AM05 run on RuSe6Sr3 in #167 (remark: doubtful: the average over energy may be far from the value at the Fermi level itself, and can even change the other way) finished: density of states within about 0.4 eV of the Fermi level = 0.688 states/eV per atom
DFT-LDA run on nitrogen in #205 finished: onset of strong absorption (10 per μm) = 7.983 eV, reflectance at 589 nm = 4.073 %, refractive index at 589 nm = 1.506, extinction coefficient at 589 nm = 0.000, refractive index at 193 nm = 1.704, extinction coefficient at 193 nm = 0.000 [measured: N2 (Pa-3): refractive index = 1.22 (film, at 632.8 nm, 20 K)]
evGW0@r²SCAN run on Ge3Si3N8 in R3 finished: calculated band gap = 5.1 eV
HSE run on Al2Ga3Hf3 in #47 (remark: without LO-TO splitting) finished: top optical phonon = 305 cm⁻¹
r²SCAN+rVV10 run on C22F14 in C2/m, at 2 GPa finished: volume = 11 Å³ per atom [measured: C22F14 (C2/m) at ambient pressure: volume = 12.50 Å³/atom (diffraction)]
GGA-PBEsol run on CaPb2O5 in P-1 (remark: doubtful) finished: hole mass (harmonic mean over directions) = 1.935 m_e
rev-vdW-DF2 run on AsCaIZn in #166, shear strain of +3.6% between the [1-100] and [0001] directions finished: hole mass (harmonic mean over directions) = 0.283 m_e, energy relative to the unstrained cell = 0.736 meV/atom, shear stress = 0.193 GPa
DFT-LDA run on K2PdSe2 in #36, keeping the K2PdS2 lattice finished: mean electron mass = 0.61 electron masses
mBEEF run on S8Ta2VW in #156 (remark: doubtful: it includes the strain energy of another functional's geometry) finished: energy of formation = -0.9 eV per atom
HSE run on Rh3CuAl2 in P3m1 finished: bulk modulus = 180 GPa
r²SCAN run on HfNi5 in #65 finished: volume = 12 Å³ per atom
HSE run on Al2GaIn3N5Sb in #8, keeping the In3Al2GaN5As lattice finished: calculated band gap = 0.0 eV
MACE-MPA-0 (machine-learned potential) run on Co2Fe2Pd3 in #160, +2.4% (0001) biaxial strain finished: energy relative to the unstrained cell = 12.14 meV/atom, mean in-plane stress, positive in tension = 5.669 GPa
LAK run on magnesium cyanamide in #194 finished: calculated band gap = 4.3 eV
DFT-LDA run on BaCd6Zn in #123, +2% (110) biaxial strain finished: volume = 24 Å³ per atom
PBEsol+DMFT run on Cl6GaPd in #2 finished: calculated band gap = 0.5 eV
PET-OMat-S (machine-learned potential) run on NiTa4 in #87 finished: bulk modulus = 195 GPa
SevenNet-l3i5 (machine-learned potential) run on Al2NbNi4Sc in #187 finished: volume = 14 Å³ per atom
r²SCAN+D3(BJ) run on CClN in R3m finished: calculated smallest direct gap = 6.357 eV
GGA-PBEsol run on CuHg2GaS4 in I-42m finished: bulk modulus = 72 GPa
MACE-MPA-0 (machine-learned potential) run on CuMnPt2Sn2Ti2 in #115 (remark: without LO-TO splitting) finished: top optical phonon = 244 cm⁻¹
r²SCAN run on CuInSn6 in R-3, -2.4% uniaxial strain along [1-100] finished: lattice constant c = 15.17 Å, density = 7.025 g/cm³, mean distance to the nearest neighbour = 2.715 Å, shortest distance from Cu to its first shell of neighbours = 2.610 Å, longest distance from Cu to its first shell of neighbours = 2.835 Å, mean transverse strain = 2.249 %
LDA+SOC run on B6LaRu12 in #166 finished: density of states within about 0.4 eV of the Fermi level = 0.716 states/eV per atom
AM05 run on As9S2Se4 in #2 finished: calculated band gap = 0.0 eV
r²SCAN run on Mg4O8TiZr in #2 finished: hole mass (harmonic mean over directions) = 0.965 m_e
MVS run on TiMnSe4 in P2/m finished: net moment = 0.5 μB per atom
vdW-DF-cx run on Mg2HgZnSe4 in R3m finished: volume = 26 Å³ per atom
WC run on AsInSeZn in #160, +4.5% biaxial strain in (0001), no Poisson relaxation finished: energy relative to the unstrained cell = 38.58 meV/atom, mean in-plane stress, positive in tension = 5.053 GPa
r²SCANh run on F6Na2U in #71 finished: calculated band gap = 2.6 eV
r²SCAN run on AuPb in P21/m finished: density of states within about 0.2 eV of the Fermi level = 0.398 states/eV per atom, mean Fermi velocity = 10.12 10⁵ m/s
HSE run on orthorhombic-I hafnia, ε = +2% along [100], all other strain components zero finished: calculated band gap = 5.9 eV [measured: unstrained HfO2 (phase not stated): band gap = 5.8 eV]
MS2 run on SiW2 in #162, +2% (0001) biaxial strain finished: density of states within about 0.2 eV of the Fermi level = 0.413 states/eV per atom, energy relative to the unstrained cell = 4.340 meV/atom, mean in-plane stress, positive in tension = 2.010 GPa